scheelite-type CaMoO4 (I41/a), +1% biaxial strain in the (001) plane by r2SCAN meta-GGA -> lattice parameter a 5.279 angstrom, lattice constant c 11.30 angstrom, density 4.221 g/cm³, ⟨dNN⟩ 1.888 angstrom, shortest center-to-vertex distance in the Ca coordination polyhedron 2.438 angstrom, longest Ca–X distance (X = first-shell neighbor) 2.498 angstrom; vs experimental value: unstrained CaMoO4 (tetragonal 4/m, I41/a): density = 4255 kg/m³ (single crystal); unstrained CaMoO4 (tetragonal scheelite, I41/a): a = 5.228, c = 11.438 Å (powder XRD)
Al₂GaScN₄ (Pm), -1.5% biaxial strain in the (100) plane by r2SCAN meta-GGA -> lattice parameter a 5.146 angstrom, cell parameter along the b axis 3.175 angstrom, lattice constant c 5.580 angstrom, density 4.092 g/cm³, ⟨dNN⟩ 1.904 angstrom, shortest center-to-vertex distance in the N coordination polyhedron 1.838 angstrom
GaInSTe (Pm) by GGA-PBEsol -> lattice parameter a 4.803 angstrom, cell parameter along the b axis 4.053 angstrom, lattice constant c 10.60 angstrom, density 5.541 g/cm³, ⟨dNN⟩ 2.534 angstrom, conventional unit-cell parameter β 91.53 degrees
Be2PN3 (Cmc21), at 10 GPa by r2SCAN meta-GGA -> lattice parameter a 8.313 angstrom, cell parameter along the b axis 4.806 angstrom, lattice constant c 4.507 angstrom, density 3.357 g/cm³, ⟨dNN⟩ 1.643 angstrom; vs experimental value: Be2PN3 (Cmc21): a = 8.461, b = 4.878, c = 4.569 Å (powder X-ray diffraction, on the paper's own axes)
rock-salt PbTe (Fm3̄m) by GGA-PBEsol -> lattice parameter a 6.442 angstrom, density 8.318 g/cm³, ⟨dNN⟩ 3.221 angstrom, average distance from Pb to its 6 nearest neighbors 3.221 angstrom; vs experimental value: a = 6.473 Å (diffraction), density = 8.25 g/cm³ (NaCl structure)
Sc6CuAuIn4 (I4/mmm), -1.5% biaxial strain in the (001) plane by r2SCAN meta-GGA -> lattice parameter a 4.646 angstrom, lattice constant c 23.16 angstrom, density 6.572 g/cm³, ⟨dNN⟩ 2.980 angstrom, shortest center-to-vertex distance in the Sc coordination polyhedron 2.861 angstrom, longest Sc–X distance (X = first-shell neighbor) 3.338 angstrom
MgBa₂F₆ (P3̄m1) by r2SCAN meta-GGA -> lattice parameter a 5.747 angstrom, lattice constant c 4.491 angstrom, density 5.338 g/cm³, ⟨dNN⟩ 2.156 angstrom
Ba4PI4Br (C2/m), -1.6% biaxial strain in the (100) plane by r2SCAN meta-GGA -> lattice parameter a 21.50 angstrom, cell parameter along the b axis 4.766 angstrom, lattice constant c 9.126 angstrom, density 4.279 g/cm³, ⟨dNN⟩ 3.331 angstrom, shortest center-to-vertex distance in the I coordination polyhedron 3.390 angstrom
NiSi (P4/nmm) by r2SCAN meta-GGA -> lattice parameter a 3.121 angstrom, lattice constant c 4.663 angstrom, density 6.343 g/cm³, ⟨dNN⟩ 2.329 angstrom; vs experimental value: NiSi (orthorhombic, Pnma): density = 5.92 g/cm³ (theoretical density)
HgCdTe₂ (P4̄m2) by r2SCAN meta-GGA -> lattice parameter a 4.648 angstrom, lattice constant c 6.548 angstrom, density 6.669 g/cm³, ⟨dNN⟩ 2.841 angstrom
OsSrK₂O₆ (Fm3̄m) by GGA-PBEsol -> lattice parameter a 8.556 angstrom, density 4.793 g/cm³, ⟨dNN⟩ 2.151 angstrom
HgCd₃S₄ (R3m) by HSE06 hybrid DFT -> lattice parameter a 4.170 angstrom, lattice constant c 40.81 angstrom, density 5.399 g/cm³, ⟨dNN⟩ 2.551 angstrom
In2GaAlP4 (P3m1), at 2 GPa by HSE06 hybrid DFT -> lattice parameter a 3.974 angstrom, lattice constant c 13.13 angstrom, density 4.162 g/cm³, ⟨dNN⟩ 2.412 angstrom, shortest center-to-vertex distance in the Ga coordination polyhedron 2.367 angstrom, longest Ga–X distance (X = first-shell neighbor) 2.411 angstrom
YLa₅O₉ (P3m1) by r2SCAN meta-GGA -> lattice parameter a 3.893 angstrom, lattice constant c 18.23 angstrom, density 6.434 g/cm³, ⟨dNN⟩ 2.395 angstrom
Al₃IrRu₄Ti₂ (P4mm) by r2SCAN meta-GGA -> lattice parameter a 3.027 angstrom, lattice constant c 15.04 angstrom, density 9.319 g/cm³, ⟨dNN⟩ 2.597 angstrom
Cs2AuCl (P4/mmm) by HSE06 hybrid DFT -> lattice parameter a 4.251 angstrom, lattice constant c 8.672 angstrom, density 5.280 g/cm³, ⟨dNN⟩ 3.673 angstrom
AlGaAsSb (R3m), -3% biaxial strain in the (0001) plane by r2SCAN meta-GGA -> lattice parameter a 4.071 angstrom, lattice constant c 20.86 angstrom, density 4.883 g/cm³, ⟨dNN⟩ 2.492 angstrom, shortest center-to-vertex distance in the Al coordination polyhedron 2.454 angstrom, longest Al–X distance (X = first-shell neighbor) 2.575 angstrom
Au₂Pt (C2/m), -2.4% uniaxial strain along [100] by r2SCAN meta-GGA -> lattice parameter a 8.855 angstrom, cell parameter along the b axis 4.135 angstrom, lattice constant c 5.689 angstrom, density 19.51 g/cm³, ⟨dNN⟩ 2.825 angstrom, shortest center-to-vertex distance in the Au coordination polyhedron 2.819 angstrom
Pb₂Sb₂O₄BrCl (Amm2), -0.8% uniaxial strain along [001] by r2SCAN meta-GGA -> lattice parameter a 5.488 angstrom, cell parameter along the b axis 5.677 angstrom, lattice constant c 12.52 angstrom, density 7.130 g/cm³, ⟨dNN⟩ 2.406 angstrom, shortest center-to-vertex distance in the Cl coordination polyhedron 3.160 angstrom
Zr3SSe3Te2 (P3m1) by r²SCAN+rVV10 -> lattice parameter a 3.829 angstrom, lattice constant c 19.07 angstrom, density 5.472 g/cm³, ⟨dNN⟩ 2.709 angstrom
Ag₂AuPt (P4mm) by r2SCAN meta-GGA -> lattice parameter a 2.845 angstrom, lattice constant c 8.252 angstrom, density 15.11 g/cm³, ⟨dNN⟩ 2.844 angstrom
RuAsP (Pmn21), +2% biaxial strain in the (001) plane by r2SCAN meta-GGA -> lattice parameter a 3.006 angstrom, cell parameter along the b axis 5.388 angstrom, lattice constant c 6.008 angstrom, density 7.063 g/cm³, ⟨dNN⟩ 2.366 angstrom, shortest center-to-vertex distance in the Ru coordination polyhedron 2.351 angstrom; vs experimental value: unstrained RuAsP (loellingite, Pnnm): density = 7.41 g/cm³ (298 K)
AgPtMg₂ (Pmmm) by GGA-PBEsol -> lattice parameter a 3.034 angstrom, cell parameter along the b axis 3.365 angstrom, lattice constant c 6.468 angstrom, density 8.840 g/cm³, ⟨dNN⟩ 2.754 angstrom
Ga₂Al₃As₅ (Imm2) by r2SCAN meta-GGA -> lattice parameter a 4.016 angstrom, cell parameter along the b axis 20.07 angstrom, lattice constant c 5.668 angstrom, density 4.326 g/cm³, ⟨dNN⟩ 2.456 angstrom, average distance from Al to its 4 nearest neighbors 2.456 angstrom